Compound  Space group  measured  Theory  Result
GaAlSb2  I-42d, tetragonal  -  r²SCAN+rVV10  average linear thermal expansion coefficient at 100 K 2.2 10⁻⁶/K; average linear thermal expansion coefficient at 200 K 4.7 10⁻⁶/K; average linear thermal expansion coefficient at 300 K 5.5 10⁻⁶/K; average linear thermal expansion coefficient at 400 K 5.8 10⁻⁶/K; average linear thermal expansion coefficient at 500 K 5.9 10⁻⁶/K; average linear thermal expansion coefficient at 700 K 6.1 10⁻⁶/K
Mg2SeS  P3m1, trigonal  -  DFT-r2SCAN  average linear thermal expansion coefficient at 1300 K 7.0 10⁻⁶/K
trigonal tellurium  -  linear thermal expansion coefficient = 16.7 10⁻⁶/K (trigonal, average over directions)  r²SCAN+rVV10  average linear thermal expansion coefficient at 100 K 19.4 10⁻⁶/K; average linear thermal expansion coefficient at 200 K 20.0 10⁻⁶/K; average linear thermal expansion coefficient at 300 K 20.0 10⁻⁶/K; average linear thermal expansion coefficient at 400 K 20.0 10⁻⁶/K; average linear thermal expansion coefficient at 500 K 20.0 10⁻⁶/K
ε-titanium monoxide  -  -  r²SCAN+U  average linear thermal expansion coefficient at 1000 K 11.7 10⁻⁶/K; average linear thermal expansion coefficient at 1300 K 11.9 10⁻⁶/K
Hf5Te4  I4/m, tetragonal  -  DFT-r2SCAN  average linear thermal expansion coefficient at 100 K 9.0 10⁻⁶/K; average linear thermal expansion coefficient at 200 K 10.6 10⁻⁶/K; average linear thermal expansion coefficient at 300 K 11.0 10⁻⁶/K; average linear thermal expansion coefficient at 400 K 11.1 10⁻⁶/K; average linear thermal expansion coefficient at 500 K 11.2 10⁻⁶/K; average linear thermal expansion coefficient at 700 K 11.4 10⁻⁶/K
MnIr3  Pm-3m, cubic  -  DFT-r2SCAN  average linear thermal expansion coefficient at 1000 K 9.0 10⁻⁶/K; average linear thermal expansion coefficient at 1300 K 9.1 10⁻⁶/K
Zr4N  Cmce, orthorhombic  -  DFT-r2SCAN  average linear thermal expansion coefficient at 100 K 2.9 10⁻⁶/K; average linear thermal expansion coefficient at 200 K 4.4 10⁻⁶/K; average linear thermal expansion coefficient at 300 K 5.0 10⁻⁶/K; average linear thermal expansion coefficient at 400 K 5.3 10⁻⁶/K; average linear thermal expansion coefficient at 500 K 5.4 10⁻⁶/K; average linear thermal expansion coefficient at 700 K 5.5 10⁻⁶/K
sellaite (magnesium fluoride)  -  linear thermal expansion coefficient = 10.41 10⁻⁶/K (polycrystal, hot-pressed)  DFT-r2SCAN  average linear thermal expansion coefficient at 100 K 1.8 10⁻⁶/K; average linear thermal expansion coefficient at 200 K 7.1 10⁻⁶/K; average linear thermal expansion coefficient at 300 K 9.8 10⁻⁶/K; average linear thermal expansion coefficient at 400 K 11.1 10⁻⁶/K; average linear thermal expansion coefficient at 500 K 11.8 10⁻⁶/K; average linear thermal expansion coefficient at 700 K 12.5 10⁻⁶/K
chromium  Im-3m, cubic  linear thermal expansion coefficient = 4.9 10⁻⁶/K (298 K, CRC Handbook value)  DFT-r2SCAN  average linear thermal expansion coefficient at 100 K 5.7 10⁻⁶/K; average linear thermal expansion coefficient at 200 K 10.7 10⁻⁶/K; average linear thermal expansion coefficient at 300 K 12.2 10⁻⁶/K; average linear thermal expansion coefficient at 400 K 12.8 10⁻⁶/K; average linear thermal expansion coefficient at 500 K 13.1 10⁻⁶/K; average linear thermal expansion coefficient at 700 K 13.3 10⁻⁶/K
GaAlP2  R3m, rhombohedral  -  DFT-r2SCAN  average linear thermal expansion coefficient at 100 K 0.7 10⁻⁶/K; average linear thermal expansion coefficient at 200 K 3.2 10⁻⁶/K; average linear thermal expansion coefficient at 300 K 4.4 10⁻⁶/K; average linear thermal expansion coefficient at 400 K 4.9 10⁻⁶/K; average linear thermal expansion coefficient at 500 K 5.2 10⁻⁶/K; average linear thermal expansion coefficient at 700 K 5.5 10⁻⁶/K
ε-tetramanganese nitride  -  -  DFT-r2SCAN  average linear thermal expansion coefficient at 100 K 3.5 10⁻⁶/K; average linear thermal expansion coefficient at 200 K 6.2 10⁻⁶/K; average linear thermal expansion coefficient at 300 K 7.5 10⁻⁶/K; average linear thermal expansion coefficient at 400 K 8.2 10⁻⁶/K; average linear thermal expansion coefficient at 500 K 8.6 10⁻⁶/K; average linear thermal expansion coefficient at 700 K 9.0 10⁻⁶/K
IrGe  Pnma  -  DFT-r2SCAN  average linear thermal expansion coefficient at 1000 K 9.0 10⁻⁶/K; average linear thermal expansion coefficient at 1300 K 9.1 10⁻⁶/K